ZrCe₂O₆ (101̄0) surface (space group P3̄m1), 6.6 Å slab | PBE | calculated electronic band gap: 1.87 eV
GaInSb₂ (space group Cm), Al replacing Ga (6-fold site), 1/8 substitution | r2SCAN | substitution energy: 0.06 eV
body-centered cubic gold | EAM (force field) | average volume per atom: 17.3 A^3/atom; vs measured: Au (Fm-3m): volume = 16.96 Å³/atom (diffraction)
Ru5Ir (space group R32), Cu substituting for Ir, 1 in 4 | r2SCAN | substitution energy: 1.25 eV
Ge₂Sb₂Se₂Te₃ (space group Cm) | PBEsol | heat of formation: -0.11 eV/atom
rutile germania (space group P4₂/mnm), neutral Ge-site vacancy, 24-atom supercell | LDA (remark: doubtful: the moment doesn't fit the electron count, so bands are partly filled on this k-mesh) | M_tot per cell: 3.656 Bohr magnetons | maximum site-projected spin moment: 0.355 Bohr magnetons
GeSi₅N₈ (space group I4̄), neutral N-site vacancy (next to 3 Si), vs. pure elements, 28 atoms/cell | PET-OMat-S (machine-learned potential) | defect formation energy: 4.55 eV
GeSi₇ (space group Pm), neutral Si-site vacancy (site 5 of 7), 32-atom supercell, Ge-rich conditions | SevenNet-l3i5 (machine-learned potential) | defect formation energy: 2.33 eV